First-principles data

[PBEsol] Ti2W2Cu in Cm, No. 8: length of lattice vector a = 9.586 angstrom, b = 3.234 angstrom, unit-cell edge length c = 6.784 angstrom
[PBE] Be5Pd in Cm, No. 8, (110) biaxial strain, ε_∥ = -0.5%: length of lattice vector a = 7.316 angstrom, b = 4.214 angstrom, unit-cell edge length c = 4.243 angstrom
[PBEsol] LiYS2 in R-3m, No. 166: length of lattice vector a = 3.862 angstrom, unit-cell edge length c = 18.21 angstrom, mass density = 3.389 g/cm^3, average nearest-neighbor distance ⟨d_NN⟩ = 2.692 angstrom, closest atom–atom distance = 2.687 angstrom [expt.: a = 3.898, c = 18.56 Å]
[PBE+D3(BJ)] HfSTe in P3m1, No. 156, Cl_S center, site fraction 1/9: length of lattice vector a = 3.735 angstrom, unit-cell edge length c = 6.255 angstrom, mean distance between the dopant and its 3 nearest neighbours = 2.674 angstrom, relative variation of the volume per atom = 0.310 %
[PBEsol] α-quartz SiO2, N_O center, 16.7% N doping: length of lattice vector a = 4.957 angstrom, unit-cell edge length c = 5.468 angstrom, mean distance between the dopant and its 2 nearest neighbours = 1.704 angstrom, relative variation of the volume per atom = 2.349 %
[r²SCAN] Zn6S2Se3Te in Pm, No. 6: length of lattice vector a = 6.915 angstrom, b = 4.001 angstrom, unit-cell edge length c = 9.777 angstrom
[PBEsol] Ba3Sc2S6 in Fmmm, No. 69: length of lattice vector a = 6.916 angstrom, b = 6.922 angstrom, unit-cell edge length c = 24.64 angstrom
[PBEsol] NbWGe2Si2, (100)-oriented slab, ~12 Å thick, indexed on the ordered crystal's axes: length of lattice vector a = 3.281 angstrom, b = 6.580 angstrom, average nearest-neighbor distance ⟨d_NN⟩ = 2.600 angstrom, thickness d from the bottommost to the topmost atom = 10.89 angstrom
[PBE] 2H-Au: length of lattice vector a = 2.913 angstrom, unit-cell edge length c = 4.905 angstrom [expt.: a = 2.9, c = 4.88 Å (diffraction)]
[PBEsol] B2 TiOs in Pm-3m, No. 221: length of lattice vector a = 3.061 angstrom, mass density = 13.79 g/cm^3, average nearest-neighbor distance ⟨d_NN⟩ = 2.651 angstrom, Os–neighbour distance averaged over the 8 closest atoms = 2.651 angstrom [expt.: a = 3.07 Å (CsCl type)]
[PBEsol] Ga4Al3PAs6 in R3m: length of lattice vector a = 3.989 angstrom, unit-cell edge length c = 68.36 angstrom
[PBEsol] CaHg in Cmmm, No. 65, (110) biaxial strain, ε_∥ = +1%: length of lattice vector a = 5.228 angstrom, b = 5.312 angstrom, unit-cell edge length c = 3.756 angstrom
[PBE] In4GaAlP6 in Pm, No. 6, C_P center (next to 2 Ga and 2 In), site fraction 1/12: length of lattice vector a = 7.014 angstrom, b = 4.025 angstrom, unit-cell edge length c = 9.984 angstrom, mean distance between the dopant and its 4 nearest neighbours = 2.169 angstrom, relative variation of the volume per atom = -3.889 %
[PBE] TaRe in Cmmm, No. 65: length of lattice vector a = 3.196 angstrom, b = 4.589 angstrom, unit-cell edge length c = 4.470 angstrom
[PBEsol] BAl3As4 in Amm2, No. 38, Si_B center, site fraction 1/4: length of lattice vector a = 3.915 angstrom, b = 7.804 angstrom, unit-cell edge length c = 11.00 angstrom, mean distance between the dopant and its 4 nearest neighbours = 2.482 angstrom, relative variation of the volume per atom = 2.464 %
[r²SCAN] ScAl5N6 in C2/m, P substituting for N (site 2 of 2), 1 in 18: length of lattice vector a = 5.171 angstrom, b = 8.889 angstrom, unit-cell edge length c = 5.157 angstrom, mean distance between the dopant and its 6 nearest neighbours = 2.269 angstrom, relative variation of the volume per atom = 5.300 %
[PBE] Cu2O in Cmme, No. 67, Cl_O center, (110)-oriented, in-plane biaxial strain of +2.4%, 1 of 8 sites doped: length of lattice vector a = 6.243 angstrom, b = 6.239 angstrom, unit-cell edge length c = 4.412 angstrom, mean distance between the dopant and its 4 nearest neighbours = 2.225 angstrom, relative variation of the volume per atom = 6.964 %
[r²SCAN] ordered ScIn0.5Ga0.5O3 in R3, No. 146, Pb_Ga center, site fraction 1/4: length of lattice vector a = 5.368 angstrom, unit-cell edge length c = 14.31 angstrom, mean distance between the dopant and its 6 nearest neighbours = 2.312 angstrom, relative variation of the volume per atom = 3.290 %
[PBE] ZrTiN2 in R-3m: length of lattice vector a = 3.137 angstrom, unit-cell edge length c = 15.27 angstrom
[PBEsol] YH2F in P6/mmm, No. 191: length of lattice vector a = 3.816 angstrom, unit-cell edge length c = 4.319 angstrom, mass density = 3.352 g/cm^3, average nearest-neighbor distance ⟨d_NN⟩ = 2.181 angstrom, Y–neighbour distance averaged over the 8 closest atoms = 2.192 angstrom
[PBEsol] InGaP2 in Pmn21: length of lattice vector a = 3.982 angstrom, b = 6.941 angstrom, unit-cell edge length c = 6.540 angstrom, mass density = 4.528 g/cm^3, average nearest-neighbor distance ⟨d_NN⟩ = 2.397 angstrom, closest atom–atom distance = 2.345 angstrom
[PBE+D3(BJ)] NiBNBi in P4/nmm, No. 129: length of lattice vector a = 3.623 angstrom, unit-cell edge length c = 7.903 angstrom, mass density = 9.361 g/cm^3, average nearest-neighbor distance ⟨d_NN⟩ = 1.889 angstrom, average layer-to-layer distance = 7.903 angstrom
[PBEsol] CdZnSeTe in Pmm2: length of lattice vector a = 4.250 angstrom, b = 4.300 angstrom, unit-cell edge length c = 6.087 angstrom
[PBEsol] BaHCl, (100)-oriented slab, thickness t ≈ 9 Å: length of lattice vector a = 4.349 angstrom, b = 7.089 angstrom, thickness d from the bottommost to the topmost atom = 6.548 angstrom